DFT results

Mo$_{2}$Ba$_{3}$O$_{7}$ [I4/mmm], under biaxial strain of -3% in the (110) plane / vdW-DF-cx / density of states within about 0.4 eV of the Fermi energy: 0.349 states/eV per atom / strain energy per atom: 24.69 meV/atom / mean in-plane stress (negative in compression): -9.712 GPa
ReMo$_{2}$TiS$_{8}$ [P3m1], under biaxial strain of +1% in the (0001) plane / PBE+D3(BJ) (remark: doubtful) / density of states within about 0.4 eV of the Fermi energy: 0.293 states/eV per atom / spin polarisation near the Fermi level: 18.03 %
Ga$_{2}$InBP$_{4}$ [P3m1], P3m1 ordering, 20% unlike pairs / PBEsol / density of states within about 0.4 eV of the Fermi energy: 0.064 states/eV per atom
Ge$_{3}$Si$_{5}$C$_{5}$Sn$_{3}$ [R3m], under biaxial strain of +3% in the (0001) plane / PBE / density of states within about 0.4 eV of the Fermi energy: 0.097 states/eV per atom / strain energy per atom: 18.70 meV/atom / mean in-plane stress (negative in compression): 5.902 GPa
spinel Fe$_{2}$GeO$_{4}$ / PBE / density of states within about 0.4 eV of the Fermi energy: 0.453 states/eV per atom / spin polarisation near the Fermi level: -98.86 % / largest on-site spin moment: 3.710 Bohr magnetons; vs experiment: ordered moment = 3 μB (for Fe, give or take 0.1, in a non-coplanar order with six propagation vectors, by neutron diffraction, on a single crystal)
Nb$_{3}$Ta$_{3}$As$_{2}$P$_{4}$ [Cm] / PW91 / density of states within about 0.4 eV of the Fermi energy: 0.249 states/eV per atom
Cr$_{2}$CuO$_{4}$ [Fd$\bar{3}$m] / PBE (remark: doubtful) / density of states within about 0.4 eV of the Fermi energy: 0.514 states/eV per atom / spin polarisation near the Fermi level: 98.71 %
Mo3ReS8 [Imm2], -1% biaxial strain in the (010) plane / vdW-DF / density of states within about 0.4 eV of the Fermi energy: 0.266 states/eV per atom / strain energy per atom: 2.030 meV/atom / mean in-plane stress (negative in compression): -1.697 GPa